Simulation summary

compound; space group; case; measured; functional; remark; result
Nb2O5; -; atomically thin sheet; -; HSE06; -; electron affinity 6.15 eV
L1₁-ordered CuPt; -; (11-20) face, 8.2 Å thick film; -; PBE; -; work function 4.92 eV
rock-salt SnTe; Fm-3m; -; band gap 0.2 eV; r2SCAN+rVV10; doubtful: the gap is so narrow that the bands may be crossed or inverted; calculated band gap 0.05 eV
monoclinic V2TiHfO8; Pm; -; -; PBE; -; "density of states within about 0.4 eV of the Fermi level 0.209 states/eV per atom; spin polarisation near the Fermi level 82.89 %; largest spin moment on one atom 1.025 μB; energy of mixing from TiVO4 and HfVO4 in the Pmc21 structure -0.825 meV/atom"